DFT results

Q: What does DFT-PBE give for Al3PSb2 in I-4m2?
A: The crystal density is 3.671 g/cm3, the ⟨d_NN⟩ is 2.563 Å, the lattice parameter a is 4.234 Å, the c-axis length is 17.93 Å and the Al-site bond length averaged over the 4 nearest neighbours is 2.595 Å.

Task: estimate the DFT-PBEsol result for a nanosheet of ZrS2 (uniaxially strained in-plane by +4.8%, normal to a shortest lattice vector).
Answer: CBM depth below vacuum 5.3 eV

Task: estimate the PW91 result for Fe3Cu5 in Pmm2.
Answer: DOS near E_F (about ±0.2 eV) 0.665 states/eV per atom, near-E_F spin polarization -49.95 % and maximum spin magnetic moment on a single atom 2.626 Bohr magnetons

Q: What does r2SCAN+rVV10 give for SnSiPAs in R3m (remark: doubtful: it includes the strain energy of another functional's geometry)?
A: The formation energy is 0.1 eV atom⁻¹.

Task: estimate the DFT-PBEsol result for Bi2O3 in Fdd2 (+1% biaxial strain parallel to (010)).
Answer: total energy per atom referenced to zero strain 0.865 meV atom⁻¹ and avg. in-plane stress (+ = tension) 0.941 GPa

Q: What does RPBE give for wurtzite LiCl (ε = +1.6% along [0001], all other strain components zero)?
A: The computed energy gap is 6.0 eV.
Measurements on unstrained LiCl (NaCl structure, Fm-3m) find a band gap of 9.5 eV (approximate value).

Q: What does DFT-PBE give for tetragonal PbTiO3 (uniaxially strained by -0.8% along [001])?
A: The lattice parameter a is 3.848 Å, the c-axis length is 4.723 Å, the crystal density is 7.198 g/cm3, the ⟨d_NN⟩ is 1.994 Å, the shortest bond length from Ti to its first coordination sphere is 1.748 Å and the distance from Ti to its farthest first-shell neighbor is 1.748 Å.
As measured, unstrained PbTiO3 (P4mm) has a density of 7.96 g/cm³. As measured, unstrained PbTiO3 (tetragonal perovskite, P4mm) has a = 3.904, c = 4.152 Å (300 K).

Task: estimate the DFT-PBEsol result for ordered InSb0.75As0.25 in P3m1 (remark: doubtful).
Answer: DOS near E_F (about ±0.2 eV) 0.046 states/eV per atom

Task: estimate the r2SCAN+rVV10 result for VSnSe4 in P3m1.
Answer: net magnetization 0.2 Bohr magnetons per atom

Q: What does WC give for AgAuCd2Bi2 in R3m (+0.5% biaxial strain in the (0001) plane)?
A: The DOS near E_F (about ±0.2 eV) is 0.360 states/eV per atom.

Q: What does GW (G0W0 from PBE) give for InGaN2 in P-4m2?
A: The computed lowest direct band-gap energy E_dir is 0.750 eV.
Experimentally, In0.5Ga0.5N (alloy, wurtzite, P63mc) has a band gap of 1.75 eV (film, 295 K, optical absorption).

Q: What does RPBE give for a sheet of Mg2PBr (remark: doubtful)?
A: The CBM depth below vacuum is 3.3 eV.

Q: What does DFT-PBE give for Pb3SnS4 in P4/mmm (remark: doubtful)?
A: The second-order elastic constant C44 is 17.06 GPa, the Hill-averaged Poisson ratio is 0.269, the isotropic aggregate V_P is 3.602 km/s, the transverse wave speed c_T in a polycrystalline solid is 2.026 km/s and the Debye temperature (elastic) is 224.8 K.

Q: What does PET-OMat-S (machine-learned potential) give for TiNiCu in I4mm (+2% uniaxial strain along [110])?
A: The total energy per atom referenced to zero strain is 3.786 meV atom⁻¹ and the uniaxial stress (tension positive) is 4.718 GPa.

Task: estimate the SevenNet-l3i5+D3(BJ) (machine-learned potential) result for CrI2 in P2_1 (uniaxially strained by -3% along [100]).
Answer: total energy per atom referenced to zero strain 3.904 meV atom⁻¹ and uniaxial stress (tension positive) -1.454 GPa

Task: estimate the PET-OMat-S (machine-learned potential) result for MgCoO2 in P3m1.
Answer: bulk modulus 120 GPa